[r2SCAN0] BeCd3ZnTe5 [R3m]: computed band gap = 2.75 eV
[HSE06] CaGd2InS [P4/mmm] (remark: not the ground state): computed band gap = 0.00 eV
[HSE06] Mo3WO12 [Cm], -1.2% biaxial strain in the (001) plane: computed band gap = 2.10 eV
[HSE06] TaCoSi [F-43m]: computed band gap = 1.85 eV
[HSE06] ordered AgSn0.5Ge0.5As [P1], on the lattice of Au2SnGeAs2: computed band gap = 0.00 eV
[PBEsol+D3] CsBrF2 [Pnnm], at 8 GPa: computed band gap = 2.76 eV
[GW (G₀W₀@r2SCAN)] CdInPSe [R3m]: computed band gap = 1.33 eV
[HSE06] CaCdAg4 [F-43m]: computed band gap = 0.00 eV
[PBEsol+DMFT] NiCuAs [P4/nmm]: computed band gap = 0.00 eV
[r²SCAN] HfZr2Ga3Al6 [Fmmm]: computed band gap = 0.00 eV
[HISS] ordered CdS0.2Se0.6Te0.2 [I4mm]: computed band gap = 0.00 eV
[PBEsol] Bi2SnO5 [Cmc21]: computed band gap = 1.61 eV
[optB86b-vdW+U] ZnSe [R3m]: computed band gap = 1.57 eV; vs experiment: ZnSe (F-43m): band gap = 2.82 eV
[GW (G₀W₀@PBEsol)] fluorite-type FeSi2, +2.4% biaxial strain in the (001) plane: computed band gap = 0.00 eV; vs experiment: unstrained FeSi2 (beta (orthorhombic), Cmce): band gap = 0.81 eV (single crystal, 4 K, optical transmission)
[HSE06] Sr2AuO2Br [R-3m], on the lattice of Sr2AuO2Cl: computed band gap = 3.65 eV
[PBEsol] NaClF [I4/mmm]: computed band gap = 1.87 eV
[HSE06] SnPb4S2Se3 [Imm2]: computed band gap = 0.54 eV
[HSE12] LaAuAgGe2 [I-4m2]: computed band gap = 0.00 eV
[PBEsol+D3(BJ)] Ga2CS [I-42d], -3.6% biaxial strain in the (100) plane, other dimensions held: computed band gap = 1.34 eV
[BEEF-vdW] ZrGe2 [P2_1/m]: computed band gap = 0.00 eV; vs experiment: ZrGe2 (oC12 (ZrSi2), Cmcm): band gap = 0 eV (a metal, no gap)
[r2SCANh] PbCd3S4 [Cm], +2% biaxial strain in the (100) plane: computed band gap = 1.82 eV
[HSE06] Pt2AgAu5 [I4/mmm]: computed band gap = 0.00 eV
[HSEsol] ScY3Ag2 [P4/mmm], on the lattice of LaY3Ag2: computed band gap = 0.00 eV
[HSE06] NbVF6 [I4/mmm], +3% biaxial strain in the (001) plane (remark: doubtful): computed band gap = 2.26 eV